triclinic InSe2 in P1 by HSE -> volume per atom 30 Å3/atom
tetragonal Zr2Co2Sn in P4/mbm, under uniaxial strain of +1.5% in the [001] direction by MACE-MPA-0 (machine-learned potential) -> volume per atom 17 Å3/atom
Ge3Sn2Se2Te3 in C2/m by GGA-PBEsol -> volume per atom 26 Å3/atom
hexagonal SiSn in P6_3mc by PET-OMat-S (machine-learned potential) -> volume per atom 28 Å3/atom
triclinic C10H10FeN4O10 in P-1, pressure: 1.5 GPa by LDA+U -> volume per atom 8 Å3/atom [measured: C10H10FeN4O10 (P-1) at ambient pressure: volume 10.39 Å³/atom (298 K, diffraction)]
tetragonal Ba2ZrTiN4 in P4mm by r2SCAN+rVV10 -> volume per atom 17 Å3/atom
orthorhombic Pt3SnSb2 in Cmcm by SOGGA11 -> volume per atom 21 Å3/atom
monoclinic C6Cl6 in P2_1/c, +1% (100) biaxial strain by HSE06+D3 -> volume per atom 20 Å3/atom
epsilon-Cu3Sn in Pmmn, under uniaxial strain of -2.4% in the [010] direction by r²SCAN -> volume per atom 14 Å3/atom [measured: unstrained Cu3Sn (Pmmn): volume 14.05 Å³/atom (diffraction)]
trigonal Pb6SSe4Te in P3m1, -1.2% (0001) biaxial strain by N12 -> volume per atom 29 Å3/atom
CaYZn2Ga2 in P-3m1, +1% biaxial strain in the (0001) plane by PET-MAD-S 1.6 (machine-learned potential) -> volume per atom 21 Å3/atom
rhombohedral TiS2 in R-3m by BEEF-vdW -> volume per atom 22 Å3/atom [measured: TiS2 (C2/m): volume 39.12 Å³/atom (diffraction)]
monoclinic Y4CoNi3Sn2 in Cm by HSE -> volume per atom 20 Å3/atom
monoclinic C4H8N2S3 in P2_1, pressure: 3 GPa by HSE06+D3 -> volume per atom 10 Å3/atom
trigonal Ni5Co2SiGe3 in P3m1 by GGA-PBEsol -> volume per atom 12 Å3/atom
orthorhombic Ti6Nb3FeCo2 in Cmmm by PET-OMat-S (machine-learned potential) -> volume per atom 15 Å3/atom
tetragonal FeCoAl2 in I4/mmm by r2SCAN+rVV10 -> volume per atom 11 Å3/atom
hexagonal Lu4InGaN2 in P-6m2 by PET-OMat-S (machine-learned potential) -> volume per atom 19 Å3/atom
BaCaSn2O6 in P4/mmm by SCAN+rVV10 -> volume per atom 13 Å3/atom
hexagonal Co2Si in P6_3/mmc by GGA-PBEsol -> volume per atom 10 Å3/atom [measured: Co2Si (Pnma): volume 10.89 Å³/atom (diffraction)]
cubic HfV in Pm-3m, parallel spin alignment by r²SCAN (remark: doubtful) -> volume per atom 19 Å3/atom
hexagonal Ni3PdInBi in P-6m2 by HSE -> volume per atom 15 Å3/atom
monoclinic Zr6CN5 in C2/m, under uniaxial strain of +2% in the [010] direction by GGA-PBEsol -> volume per atom 12 Å3/atom
rhombohedral Ca2Co3Ag in R-3m by HSEsol (remark: doubtful) -> volume per atom 18 Å3/atom